AuMn [Pm-3m, no. 221], -0.5% strain applied along the [001] axis; LDA; density 13.98 g cm⁻³; average nearest-neighbor distance ⟨d_NN⟩ 2.689 angstrom; distance from gold to the closest atom in its first coordination shell 2.689 angstrom; maximum first-shell Au–neighbour separation r_max 2.689 angstrom; mean transverse normal strain 0.245 %
VGaO2Se2 [P-6m2, no. 187]; PBE+D3(BJ); density 5.746 g cm⁻³; average nearest-neighbor distance ⟨d_NN⟩ 2.377 angstrom; lattice parameter along the a axis 2.786 angstrom; c 13.36 angstrom; Ga-site bond length averaged over the 6 nearest neighbours 2.786 angstrom
θ-Al2O3 [C2/m, no. 12]; GGA-PBEsol; density 3.593 g cm⁻³; average nearest-neighbor distance ⟨d_NN⟩ 1.791 angstrom; lattice parameter along the a axis 11.81 angstrom; lattice constant b 2.919 angstrom; c 5.634 angstrom; lattice parameter β (conventional cell) 104.1 degrees [measured: density = 3.56 g/cm³ (θ, 293 K), a = 11.86, c = 5.63 Å (powder, X-ray diffraction, on the paper's own axes)]
AlGaIn2O4 [P-6m2, no. 187]; GGA-PBE; density 6.394 g cm⁻³; average nearest-neighbor distance ⟨d_NN⟩ 2.065 angstrom; lattice parameter along the a axis 2.984 angstrom; c 26.29 angstrom; In-site bond length averaged over the 2 nearest neighbours 2.289 angstrom
Mn [Fm-3m]; GGA-PBEsol; density 8.816 g cm⁻³; average nearest-neighbor distance ⟨d_NN⟩ 2.446 angstrom; lattice parameter along the a axis 3.459 angstrom; Mn-site bond length averaged over the 12 nearest neighbours 2.446 angstrom [measured: Mn (α, body-centered cubic, I-43m): density = 7.44 g/cm³]
MgCuO2 [P-6m2, no. 187]; LDA; density 4.766 g cm⁻³; average nearest-neighbor distance ⟨d_NN⟩ 1.989 angstrom; lattice parameter along the a axis 3.445 angstrom; c 4.063 angstrom
Nb2Zr2Ca2SrO12 [R-3m, no. 166]; GGA-PBEsol; density 4.649 g cm⁻³; average nearest-neighbor distance ⟨d_NN⟩ 2.106 angstrom; lattice parameter along the a axis 5.730 angstrom; c 27.44 angstrom; Ca-site bond length averaged over the 12 nearest neighbours 2.851 angstrom
C15 Ir2Y, (001) plane strained biaxially by -1%; GGA-PBEsol; density 15.09 g cm⁻³; average nearest-neighbor distance ⟨d_NN⟩ 2.776 angstrom; distance from iridium to the closest atom in its first coordination shell 2.623 angstrom; maximum first-shell Ir–neighbour separation r_max 2.650 angstrom; strain perpendicular to the (001) plane 1.076 %